Q: What does PBEsol give for rhombohedral ordered Ga₀.₅Al₀.₅As₀.₅Sb₀.₅ in R3m, No. 160 (uniaxial [0001] strain of +2%, laterally clamped) (remark: without LO-TO splitting)?
A: The highest-frequency Γ mode without LO–TO splitting is 317 1/cm.

Q: What does PBEsol give for tetragonal ordered InTe₀.₅Se₀.₅ in P4/mmm, No. 123 (remark: without LO-TO splitting)?
A: The highest-frequency Γ mode without LO–TO splitting is 106 1/cm.

Q: What does PBEsol give for monoclinic ZrGeSiO₆ in P2, No. 3 (remark: without LO-TO splitting)?
A: The highest-frequency Γ mode without LO–TO splitting is 1073 1/cm.

Q: What does RPBE give for rock salt HfN in Fm-3m, No. 225 (remark: without LO-TO splitting)?
A: The highest-frequency Γ mode without LO–TO splitting is 474 1/cm.

Task: estimate the PBEsol result for monoclinic La₂Si₂O₇ in P2₁/m, No. 11 (+0.5% biaxial strain parallel to (001)) (remark: without LO-TO splitting).
Answer: highest-frequency Γ mode without LO–TO splitting 997 1/cm

Task: estimate the PET-OMAD-S (machine-learned potential) result for InP (shear strain of +1.2% between the [110] and [001] directions) (remark: without LO-TO splitting).
Answer: highest-frequency Γ mode without LO–TO splitting 296 1/cm
Experiment gives unstrained InP (zinc blende (B3), F-43m) a highest zone-centre phonon of 306.9 cm⁻¹ (confocal micro-Raman).

Task: estimate the PBEsol result for chalcopyrite CuGaSe₂ (under 4 GPa pressure) (remark: without LO-TO splitting).
Answer: highest-frequency Γ mode without LO–TO splitting 264 1/cm
In the lab, CuGaSe2 (chalcopyrite, I-42d) at ambient pressure shows a highest zone-centre phonon of 273 cm⁻¹ (single crystal, E mode, Raman).

Q: What does GFN1-xTB (tight binding) give for 2H-SiC in P6₃mc, No. 186 (ε_[11-20] = -1%, uniaxial) (remark: without LO-TO splitting)?
A: The highest-frequency Γ mode without LO–TO splitting is 715 1/cm.
In the lab, unstrained SiC (3C (zinc blende), F-43m) shows a highest zone-centre phonon of 797.5 cm⁻¹ (292 K, FTIR reflectance).

Q: What does MACE-MPA-0 (machine-learned potential) give for L12 Ti3Al in Pm-3m (remark: without LO-TO splitting)?
A: The highest-frequency Γ mode without LO–TO splitting is 224 1/cm.

Q: What does r²SCAN give for cubic Mg₃P₂ in Pn-3m, No. 224 (remark: without LO-TO splitting)?
A: The highest-frequency Γ mode without LO–TO splitting is 394 1/cm.

Task: estimate the PBE result for tetragonal ordered Sn₀.₅Ge₀.₅C₇ in P-4m2, No. 115 (+1% equibiaxial strain in (001), other strain components zero) (remark: without LO-TO splitting).
Answer: highest-frequency Γ mode without LO–TO splitting 1167 1/cm

Task: estimate the PET-OMAD-S (machine-learned potential) result for hexagonal WMo₂C₃ in P-6m2, No. 187 (remark: without LO-TO splitting).
Answer: highest-frequency Γ mode without LO–TO splitting 724 1/cm

Q: What does PET-OMat-S (machine-learned potential) give for cubic NaZn₂ in Fd-3m, No. 227 (under 2.5 GPa pressure) (remark: without LO-TO splitting)?
A: The highest-frequency Γ mode without LO–TO splitting is 219 1/cm.

Q: What does PBE give for trigonal In₂GaAs₂Sb in P-3m1, No. 164 (-2.4% biaxial strain parallel to (0001)) (remark: without LO-TO splitting)?
A: The highest-frequency Γ mode without LO–TO splitting is 128 1/cm.

Q: What does PBE+D3(BJ) give for monoclinic ordered W₀.₅Mo₀.₅SSe in Cm, No. 8 (ε_[010] = -0.8%, uniaxial) (remark: without LO-TO splitting)?
A: The highest-frequency Γ mode without LO–TO splitting is 405 1/cm.

Q: What does PBEsol give for ScB2 in P6/mmm (on the lattice of YB2) (remark: without LO-TO splitting)?
A: The highest-frequency Γ mode without LO–TO splitting is 591 1/cm.

Task: estimate the PET-OMat-S (machine-learned potential) result for Li5Cl4Br in I4/mmm (remark: without LO-TO splitting).
Answer: highest-frequency Γ mode without LO–TO splitting 358 1/cm
Experimentally, LiBr0.2Cl0.8 (alloy, Fm-3m) has a highest zone-centre phonon of 189 cm⁻¹ (film, 295 K, far-infrared transmission minimum).

Q: What does LDA give for ErCd in Pm-3m (remark: without LO-TO splitting)?
A: The highest-frequency Γ mode without LO–TO splitting is 119 1/cm.

Task: estimate the PBEsol result for tetragonal BaSnZr₂O₆ in I-42m, No. 121 (remark: without LO-TO splitting).
Answer: highest-frequency Γ mode without LO–TO splitting 777 1/cm

Q: What does PET-MAD-S 1.6 (machine-learned potential) give for hexagonal La₂VMoN₄ in P-6m2, No. 187 (remark: without LO-TO splitting)?
A: The highest-frequency Γ mode without LO–TO splitting is 708 1/cm.

Task: estimate the PBEsol result for orthorhombic ordered Cd₀.₅Zn₀.₅F₂ in Cmmm, No. 65 (under 12 GPa pressure) (remark: without LO-TO splitting).
Answer: highest-frequency Γ mode without LO–TO splitting 572 1/cm

Task: estimate the PBEsol result for In2GaAlO6 in P-6m2 (+2.25% uniaxial strain along [0001], other dimensions held) (remark: without LO-TO splitting).
Answer: highest-frequency Γ mode without LO–TO splitting 671 1/cm

Q: What does PBE give for rhombohedral PbZnSSe in R3m, No. 160 (in the PbCdSSe lattice) (remark: without LO-TO splitting)?
A: The highest-frequency Γ mode without LO–TO splitting is 257 1/cm.

Q: What does PET-MAD-S 1.6 (machine-learned potential) give for tetragonal ordered Sc₀.₅In₀.₅N in P4/mmm, No. 123 (uniaxial [110] strain of +1%, laterally clamped) (remark: without LO-TO splitting)?
A: The highest-frequency Γ mode without LO–TO splitting is 517 1/cm.

Q: What does SevenNet-l3i5 (machine-learned potential) give for hexagonal PtPdSi in P-62m, No. 189 (remark: without LO-TO splitting)?
A: The highest-frequency Γ mode without LO–TO splitting is 352 1/cm.

Q: What does PBE+D3(BJ) give for AlSb (remark: without LO-TO splitting)?
A: The highest-frequency Γ mode without LO–TO splitting is 316 1/cm.
When it is measured, the highest zone-centre phonon is 319 cm⁻¹ (infrared reststrahlen reflectivity).

Task: estimate the GFN1-xTB (tight binding) result for SiGe in P3m1 (remark: without LO-TO splitting).
Answer: highest-frequency Γ mode without LO–TO splitting 425 1/cm
When Si0.5Ge0.5 (diamond-type random alloy, Fd-3m) is measured, the highest zone-centre phonon is 490 cm⁻¹ (film, 300 K, Raman scattering).

Q: What does PBEsol give for cuprite (Cu₂O) (ε_[111] = +3%, uniaxial) (remark: without LO-TO splitting)?
A: The highest-frequency Γ mode without LO–TO splitting is 670 1/cm.
In experiments on unstrained Cu2O (Pn-3m), the highest zone-centre phonon is 79 meV (Γ4- (Γ15-) mode).

Task: estimate the MACE-MPA-0 (machine-learned potential) result for rutile MnF2 in P42/mnm (+3.6% biaxial strain in the (001) plane) (remark: not the ground state; without LO-TO splitting).
Answer: highest-frequency Γ mode without LO–TO splitting 344 1/cm
When unstrained MnF2 (rutile, P42/mnm) is measured, the highest zone-centre phonon is 476 cm⁻¹ (single crystal, 298 K, B2g, highest Raman-active mode; infrared modes not listed, Raman scattering).

Task: estimate the AM05 result for tetragonal CsPbBr₂Cl in P4/mmm, No. 123 (remark: without LO-TO splitting).
Answer: highest-frequency Γ mode without LO–TO splitting 146 1/cm

Q: What does PET-OMat-S+D3(BJ) (machine-learned potential) give for ZrSn2S4Se2 in P3m1 (remark: without LO-TO splitting)?
A: The highest-frequency Γ mode without LO–TO splitting is 346 1/cm.

Task: estimate the Tersoff (force field) result for tetragonal GeSi₅ in I-4m2, No. 119 (-0.75% biaxial strain parallel to (001)) (remark: without LO-TO splitting).
Answer: highest-frequency Γ mode without LO–TO splitting 531 1/cm